Calculated properties

When Ir4Ni (Immm) is calculated with PBEsol, the bulk modulus B is 357 GPa.
We ran PBEsol on In2Al2PSb3 (R3m) (-1% (0001) biaxial strain) and found that its V/N is 29.0 Å^3/atom.
We ran PBEsol on WMoSi2C4 (P3m1) and found that its theoretical energy band gap is 0.00 eV.
We ran PET-MAD-S 1.6 (machine-learned potential) on TiWN (Imma) and found that its lowest zone-centre optic mode frequency (negative when imaginary) is 129.4 1/cm.
When TaTiMo2Si4 (Pm) is calculated with PBEsol, the V/N is 14.3 Å^3/atom.
We ran r²SCAN on Cs2SrCdCl6 (Fm-3m) and found that its theoretical energy band gap is 4.91 eV.
When MgZn5O6 (P31m) is calculated with r²SCAN (remark: without LO-TO splitting), the highest optical phonon frequency at Γ is 546 1/cm.
We ran RPA@r2SCAN on Hf3NbCN3 (Immm) and found that its ΔE_f is -1.48 eV atom⁻¹.
We ran HSE06 on Cd4ZnTe5 (I-4m2) and found that its theoretical smallest direct gap is 1.577 eV. Measurements on Cd4ZnTe5 (alloy, F-43m) find a band gap of 1.57 eV (300 K, optical transmission cut-on).
We ran PBEsol on Mo2Al (P63/mmc) and found that its lowest zone-centre optic mode frequency (negative when imaginary) is -87.06 1/cm.
We ran r2SCAN+SOC on Pt3Pd (I4/mmm) (-1.5% biaxial strain in the (001) plane) and found that its V/N is 15.0 Å^3/atom.
We ran HSE06 on PtAl4 (R-3m) (at the lattice parameters of NiAl4) (remark: without LO-TO splitting) and found that its highest optical phonon frequency at Γ is 426 1/cm.
When Mg3ZnCd2Cl6 (C2/m) is calculated with PBEsol (remark: doubtful: it relaxed to a cell whose proportions differ from the given one's by over 8%), the V/N is 26.0 Å^3/atom.
We ran LDA on Cu2CdSnS2Te2 (Fmm2) and found that its lowest zone-centre optic mode frequency (negative when imaginary) is 44.69 1/cm.
We ran HSE06 on Ti2TaRh3 (P4/mmm) and found that its theoretical energy band gap is 0.00 eV.
When TiSn2Se6 (C2/m) (-3.6% uniaxial strain along [010], other dimensions held) is calculated with r2SCAN+rVV10, the theoretical energy band gap is 0.00 eV.